1. B1 yttrium monosulfide: LAK unit-cell parameter a 5.588 Å; vs expt.: a = 5.5 Å (NaCl structure)
2. La2ZrS5 (Pnma): r2SCAN+D4 unit-cell parameter a 11.534 Å, lattice constant b 8.216 Å, length of lattice vector c 7.413 Å; vs expt.: a = 11.478, b = 8.201, c = 7.38 Å (100 K, diffraction, on the paper's own axes)